Computed values

crystal  space group  case  lab value  functional  result
trigonal ordered SnS0.5Se1.5  P-3m1, no. 164  -  -  r2SCAN+rVV10  ρ 5.479 g/cm³; mean nearest-neighbour distance 2.661 Å; a 7.566 Å; unit-cell edge length c 6.191 Å; average nearest-neighbor distance at the 6-coordinate Sn site 2.678 Å
hexagonal praseodymium gold silicide PrAuSi  P6_3mc, no. 186  -  -  DFT-PBEsol  ρ 9.525 g/cm³; mean nearest-neighbour distance 2.699 Å; a 4.306 Å; unit-cell edge length c 7.946 Å; average nearest-neighbor distance at the 3-coordinate Si site 2.495 Å
zinc-blende beryllium monosulfide  F-43m, no. 216  +1% biaxial strain in the (110) plane  unstrained BeS (cubic, F-43m): density = 2.36 g/cm³ (298 K)  hybrid DFT (HSE06)  ρ 2.350 g/cm³; mean nearest-neighbour distance 2.106 Å; minimum first-shell distance around S 2.106 Å; maximum first-shell S–neighbour separation r_max 2.118 Å; perpendicular strain ε⊥ along the (110) normal -0.437 %
trigonal Al6N2P3As  P3m1, no. 156  -  -  DFT (r2SCAN)  ρ 2.877 g/cm³; mean nearest-neighbour distance 2.135 Å; a 3.642 Å; unit-cell edge length c 17.98 Å; average first-shell bond length around the Al site 2.218 Å
hexagonal Pt-Al compound PtAl3  P6_3/mmc, no. 194  -  -  DFT (r2SCAN)  ρ 7.271 g/cm³; mean nearest-neighbour distance 2.510 Å; a 4.370 Å; unit-cell edge length c 7.623 Å; average nearest-neighbor distance at the 11-coordinate Pt site 2.693 Å
tetragonal Ti-Zn-Al compound Ti3ZnAl2  P4/mmm, no. 123  -  -  DFT-PBEsol  ρ 4.714 g/cm³; mean nearest-neighbour distance 2.772 Å; a 2.777 Å; unit-cell edge length c 12.01 Å; average nearest-neighbor distance at the 12-coordinate Zn site 2.770 Å
trigonal aluminum boride Al2B  P-3m1, no. 164  -  -  DFT-PBEsol  ρ 2.832 g/cm³; mean nearest-neighbour distance 2.288 Å; a 2.961 Å; unit-cell edge length c 10.00 Å; average first-shell bond length around the Al site 2.719 Å
cubic gold lead bismuth antimonide Au4Pb4Bi3Sb  P-43m, no. 215  -  -  DFT (r2SCAN)  ρ 11.55 g/cm³; mean nearest-neighbour distance 2.994 Å; a 6.981 Å; avg. distance from Sb to its 4 NNs 2.935 Å; avg. distance from Bi to its 4 NNs 3.053 Å
monoclinic sodium actinium lanthanum selenide Na2AcLaSe4  P2/m, no. 10  -  -  DFT (r2SCAN)  ρ 5.100 g/cm³; mean nearest-neighbour distance 3.065 Å; a 7.398 Å; cell parameter along the b axis 4.439 Å; unit-cell edge length c 7.692 Å; cell angle beta (conventional cell) 110.3 °
LiTiRuAs  F-43m  -  -  DFT (r2SCAN)  ρ 7.088 g/cm³; mean nearest-neighbour distance 2.599 Å; a 6.003 Å; average nearest-neighbor distance at the 8-coordinate As site 2.599 Å
rhombohedral cobalt tin fluoride CoSnF6  R-3, no. 148  -  a = 5.21 Å (powder, uncertain last digit)  hybrid DFT (HSE06)  ρ 4.151 g/cm³; mean nearest-neighbour distance 1.979 Å; a 5.418 Å; unit-cell edge length c 13.77 Å; average nearest-neighbor distance at the 4-coordinate Co site 2.043 Å
monoclinic Sn2CdTe2Se  C2, no. 5  -  -  DFT (r2SCAN)  ρ 6.438 g/cm³; mean nearest-neighbour distance 2.932 Å; a 7.586 Å; cell parameter along the b axis 13.03 Å; unit-cell edge length c 7.594 Å; cell angle beta (conventional cell) 109.9 °